Calculated properties

YBCO (Ba2YCu3O7) by BLYP => lattice constant a 3.862 Å, lattice constant b 3.963 Å, lattice constant c 12.132 Å; vs experiment: a = 3.812, b = 3.881, c = 11.63 Å (diffraction, on the paper's own axes)
PrRu4P12 (Im-3) by PBE0 => lattice constant a 8.026 Å; vs experiment: a = 8.042 Å (filled skutterudite, 300 K, synchrotron diffraction)
Sn4As3 (R-3m) by B3LYP => lattice constant a 4.186 Å, lattice constant c 38.751 Å; vs experiment: a = 4.09, c = 36.06 Å (laitakarite type)
TlSe-type thallium indium ditelluride by vdW-DF-cx => lattice constant a 8.410 Å, lattice constant c 7.172 Å; vs experiment: a = 8.48, c = 7.189 Å (tetragonal TlSe-type (B37), powder, X-ray diffraction)
CdI2-type hafnium ditelluride by r2SCAN0 => lattice constant a 4.014 Å, lattice constant c 7.015 Å; vs experiment: a = 3.949, c = 6.651 Å (octahedral, metal-rich sample)
bismuth oxyiodate (Pca2_1) by r2SCAN+rVV10 => lattice constant a 5.621 Å, lattice constant b 11.016 Å, lattice constant c 5.702 Å; vs experiment: a = 5.658, b = 11.039, c = 5.748 Å (296 K, diffraction, on the paper's own axes)
dimolybdenum carbide (Pbcn) by BLYP => lattice constant a 4.788 Å, lattice constant b 6.149 Å, lattice constant c 5.300 Å; vs experiment: a = 4.731 Å (powder XRD, on the paper's own axes)
Pb2V2O11Se2 (P-1) by r2SCAN+D4 => lattice constant a 6.844 Å, lattice constant b 7.173 Å, lattice constant c 9.822 Å, cell angle α 96.62 degrees, cell angle β 93.45 degrees, cell angle γ 95.54 degrees
wolframite-type magnesium tungstate by HSE06+D3 => lattice constant a 4.649 Å, lattice constant b 5.632 Å, lattice constant c 4.887 Å, cell angle β 90.54 degrees; vs experiment: a = 4.686, b = 5.674, c = 4.927 Å (powder XRD, on the paper's own axes)
B2 cesium chloride by BLYP => lattice constant a 4.316 Å; vs experiment: a = 4.11 Å (CsCl type)
AlInP2 (I-42d) by vdW-DF2 => lattice constant a 5.834 Å, lattice constant c 11.577 Å
InLa4SbS9 (P4_12_12) by HSEsol => lattice constant a 10.216 Å, lattice constant c 28.049 Å; vs experiment: a = 10.273, c = 28.312 Å (293 K, diffraction)
Mn3Al2Si3O12 (Ia-3d) by r2SCANh => lattice constant a 11.583 Å; vs experiment: a = 11.621 Å (garnet, 298 K, X-ray diffraction)
cubic zirconia by revPBE+D3 => lattice constant a 5.085 Å; vs experiment: a = 5.07 Å (fluorite)
alpha-manganese(III) oxide (Pbca) by revPBE+D3 (remark: D3 may have made this false) => lattice constant a 9.461 Å, lattice constant b 9.420 Å, lattice constant c 9.422 Å; vs experiment: a = 9.405, b = 9.423, c = 9.416 Å (diffraction, on the paper's own axes)
Cr3B4 (Immm) by HSE06+D3 => lattice constant a 2.894 Å, lattice constant b 3.086 Å, lattice constant c 12.809 Å; vs experiment: a = 2.949, b = 2.992 Å (powder, X-ray diffraction, on the paper's own axes)